First-principles data

Q: What does r²SCAN+U give for LiMn4O8 in P2_12_12_1?
A: The heat of formation is -1.93 eV/atom.

Task: estimate the r²SCAN+U shifted to the HSE06 gap result for cryolite-type Na3TiF6.
Answer: refractive index nc at 589 nm 1.41, n (E ∥ b, λ = 589 nm) 1.42 and RI (589 nm, ⊥ bc plane) 1.43
Experiment gives it a refractive index of 1.387 (powder, at 589 nm, greatest principal value, optical microscopy).

Q: What does r²SCAN give for Y2RhSi2 in P4/mbm?
A: The real part of the dielectric constant at a wavelength of 633 nm is 9.5 and the ε2 at 633 nm is 15.

Task: estimate the r²SCAN+U+rVV10 result for SnVCl6 in P-31c.
Answer: principal EFG component Vzz at the Cl site 15.1 ×10²¹ V/m², Cl quadrupolar asymmetry parameter ηQ 0.73, unsigned quadrupole coupling constant (QCC) of Cl 29.8 MHz and highest ν_NQR(Cl) 16.2 MHz

Q: What does r²SCAN+rVV10 give for BaLaCuS3 in Pnma?
A: The average volume per atom is 24.6 Å³/atom.

Q: What does r²SCAN give for Mo2RhPt5 in Amm2?
A: The reflectivity (450 nm) is 70 %, the reflectivity (550 nm) is 62 %, the reflectivity (633 nm) is 63 % and the reflectivity (650 nm) is 63 %.

Q: What does r²SCAN give for SrRu2Al9 in P6/mmm?
A: The orbital-resolved DOS at EF for Sr 4d (eV⁻¹ per Sr atom) is 0.15, the orbital-resolved DOS at EF for Ru 4d (eV⁻¹ per Ru atom) is 0.45 and the orbital-resolved DOS at EF for Al 3p (eV⁻¹ per Al atom) is 0.31.

Task: estimate the r²SCAN result for BiOs2O6 in C2/c.
Answer: orbital-resolved DOS at EF for Bi 6s (eV⁻¹ per Bi atom) 0.009, orbital-resolved DOS at EF for Bi 6p (eV⁻¹ per Bi atom) 0.086, orbital-resolved DOS at EF for Os 5d (eV⁻¹ per Os atom) 0.87 and orbital-resolved DOS at EF for O 2p (eV⁻¹ per O atom) 0.15

Q: What does HSE give for RbNi2Se3 in R-3m?
A: The computed minimum direct energy gap is 1.09 eV and the computed band-gap energy (incl. SOC) is 0.97 eV.

Q: What does r²SCAN give for ScHf5Co6 in Cmmm?
A: The ρλ product along the least favorable axis is 18.9 ×10⁻¹⁶ Ω m² and the current spin polarization is 65 %.

Task: estimate the r²SCAN result for Er8CoGa3 in P6_3mc.
Answer: average volume per atom 23.9 Å³/atom

Task: estimate the r²SCAN result for La3AlSn in C2/m.
Answer: nearest-neighbour spacing d(Al–Al) 2.72 angstrom, nearest-neighbour bond length d(La–Al) 3.21 angstrom and nearest-neighbour bond length d(La–Sn) 3.32 angstrom